First-principles data

crystal; space group; lab value; theory; computed band gap [eV]
ZrSe5; Cmcm, #63; -; rev-vdW-DF2; 0.0
Rh2NiV; R-3m, #166; -; DFT-r2SCAN; 0.0
Ti2O(PO4)2·2H2O; P-1, #2; -; DFT-HSE06; 4.6
Zn3SeS2; Cc, #9; -; G0W0 with spin-orbit coupling; 3.3
monoclinic K2TeBr6; -; optical gap 2.17 eV (optical); r2SCAN+rVV10; 2.3
Ga2Mo; Cmcm, #63; -; r2SCAN+rVV10; 0.0
Sr2OTe; P4/nmm; -; DFT-HSE06; 1.9
ZrAg3F7; Cm, #8; -; r2SCANh; 3.2
TeSe5; C2, #5; -; DFT-HSE06; 1.4
Ag2ZnSnTe4; I-4; -; r2SCAN+rVV10; 0.4
AlCsS2; I4/mcm, #140; -; DFT-r2SCAN; 4.0
CdBe2Se3; Fdd2; -; GW (G0W0 from HSE06); 4.0
NaLiCdO2; P3m1; -; DFT-HSE06; 2.6
VPtO4; Cmmm, #65; -; DFT-HSE06; 1.3
InGeSe3; R-3, #148; -; GW (G0W0 from HSE06); 1.7
ThB2C; R-3m, #166; -; DFT-r2SCAN; 0.0